Benchmark for KSr4(BO3)3 (Ama2)

### Volume
| source | value | notes |
|---|---|---|
| r2SCAN | 13.38 Å³/atom | calculated |
| measured | 13.34 Å³/atom | 296 K, diffraction |

### Density
| source | value | notes |
|---|---|---|
| r2SCAN | 4.13 g/cm³ | calculated |
| measured | 4.143 g/cm³ | powder, X-ray density, X-ray diffraction |

### Band gap
| source | value | notes |
|---|---|---|
| r2SCAN | 4.97 eV | calculated |
| HSE06 | 6.00 eV | calculated |
| measured | 3.91 eV | optical gap, powder, 298 K, diffuse reflectance |